First-principles data

Cs3TaTe4 (Cmc21) was studied in PBE, where its cell volume per atom equals 50.8 A^3/atom.

Within PBE, FeB4 (Pnnm) is found to have a computed VBM–CBM gap of 0.00 eV. As measured, it has a band gap of 0 eV (a metal, no gap).